First-principles data

| crystal | space group | theory | remark | calculated bandgap [eV] | measured |
|---|---|---|---|---|---|
| S₄O₁₁ | P1 | HSE | - | 4.5 | - |
| CaNb2C3 | C2/m | r²SCAN | - | 0.0 | - |
| Ca2MgSnTe4 | R-3m | HSE | - | 1.8 | - |
| Zr2O | P-31m | r²SCAN | - | 0.0 | - |
| Bi₄GeSe₇ | P3̄m1 | HSE | - | 0.9 | - |
| WTl₂O₆ | Pbcn | HSE | - | 2.9 | - |
| pyrochlore Sn₂Dy₂O₇ | - | r²SCAN | 4f levels left out | 3.6 | - |
| BaSi2-type SrGe₂ | - | HSE | - | 0.7 | - |
| GeB₄O₇ | P1̄ | HSE | - | 4.8 | - |
| Ta₄NiMg₃Bi₂La₂Sr₄O₂₄ | P1̄ | HSE | - | 4.6 | - |
| Hf₂Ba₂Si₃O₁₂ | P2₁3 | HSE | - | 6.2 | - |
| Ga₂Nd₂CaSrO₈ | P2₁ | HSE | 4f levels left out | 5.5 | - |
| GaPtIrTa₂Ge | R3m | DD-RSH-CAM with spin-orbit coupling | - | 1.3 | - |
| Co₈Y₇O₂₄ | Cm | HSE | - | 2.2 | - |
| Cd(OH)F | Pnma | HSE | - | 3.8 | - |
| LuBiAsCl3 | P-3 | HSE | - | 1.7 | - |
| Na3H5Se4O16 | P-1 | HSE | - | 5.9 | - |
| Zn₃MgS₄ | P4̄3m | HSE | - | 3.6 | Zn0.75Mg0.25S (alloy, P63mc): band gap = 3.95 eV (film, 300 K, optical transmission) |
| MgLi₄O₃ | Pbcn | HSE | - | 6.1 | - |
| Ga₄Sc₂O₉ | P3̄c1 | HSE | - | 4.5 | - |
| Cs₂TeBrClF₄ | C2/c | HSE | - | 4.8 | - |
| HgAg₂I₄ | P2/m | HSE06+D3 | - | 1.6 | HgAg2I4 (I-4): band gap = 2.45 eV (nanostructure, diffuse reflectance) |
| Sc2InTe4 | Cmcm | r2SCAN+rVV10 | - | 0.0 | - |
| InMg₈Te₆Se₃ | P1 | HSEsol | - | 1.1 | - |
| BiK₃Te₃ | P2₁3 | r2SCAN+rVV10 | - | 1.8 | - |
| Cd₅ZnOHS₅Cl | P2₁/m | HSE06+D3 | - | 2.4 | - |
| La6CuW2O13Cl5 | P-1 | HSE | - | 3.3 | - |
| zinc-blende InAs | - | QSGW | - | 0.5 | band gap = 0.35 eV (298 K) |
| Ag16Hg8PdGe8S31 | P1 | r2SCANh | - | 1.8 | - |
| Ca₄Ga₆O₁₄ | Cmc2₁ | HSE | - | 4.4 | - |
| Zr₃Mg₂CaN₆ | P3̄m1 | an optimally tuned hybrid with spin-orbit coupling | - | 1.7 | - |
| ScS2 | C2/m | r²SCAN | - | 0.9 | - |